First-principles data

## TiIn₃ intermetallic (space group I4/mmm)
DFT (PBEsol) results
remark: without LO-TO splitting
highest zone-center phonon frequency: 196 cm⁻¹

## Mg6SnAl (space group P4/mmm), on the lattice of Mg6GaAl
DFT (r2SCAN) results
resistivity from phonons at 300 K (in the basal plane): 6.531 μΩ cm
resistivity from phonons at 300 K (along c): 7.147 μΩ cm
electron-phonon coupling constant λ: 0.332
electrons' mean free path at 300 K: 16.45 nm

## spinel CdIn2O4 (space group Fd-3m), -2% biaxial strain in the (110) plane
vdW-DF-cx results
volume: 14.0 Å³ per atom
measured: unstrained CdIn2O4 (Fd-3m): volume 13.75 Å³/atom (diffraction)

## vanadium tin telluride (V₄SnTe₈) (space group F4̄3m)
DFT (r2SCAN) results
computed band gap: 0.00 eV

## Au₂AgZn intermetallic (space group P4/mmm), at a pressure of 4 GPa
HISS results
remark: without LO-TO splitting
highest zone-center phonon frequency: 182 cm⁻¹

## CoB (space group Pnma), -1.6% biaxial strain in the (001) plane
HLE17 results
density of states within about 0.2 eV of the Fermi level: 0.172 states/eV per atom

## ordered GaAs₀.₂Sb₀.₈ (space group I4̄m2)
hybrid DFT (HSE06) results
computed smallest direct gap: 0.695 eV
measured: GaAs0.2Sb0.8 (alloy, F-43m): band gap 0.68 eV (polycrystal, 300 K, optical)

## C54 RuAl₂, under uniaxial strain of -1.5% in the [010] direction
DFT (PBEsol) results
lowest optical phonon at the zone centre (negative if imaginary): 131.2 cm⁻¹

## BaAgSbSe₃ (space group P2₁/m)
DFT (r2SCAN) results
computed smallest direct gap: 0.915 eV

## ordered ZnS₀.₅Se₀.₂₅Te₀.₂₅ (space group Cm)
DFT (PBEsol) results
remark: without LO-TO splitting
highest zone-center phonon frequency: 294 cm⁻¹

## VPtSSe₃ (space group Pm)
HSE12s results
largest spin moment on one atom: 1.280 μB

## niobium rhodium tin antimonide (Nb₄Rh₄Sn₃Sb) (space group P4̄3m), with the lattice vectors of Nb₄Rh₄Bi₃Sb
DFT (PBEsol) results
remark: doubtful: two programs disagree under PBEsol
density of states within about 0.4 eV of the Fermi level: 0.929 states/eV per atom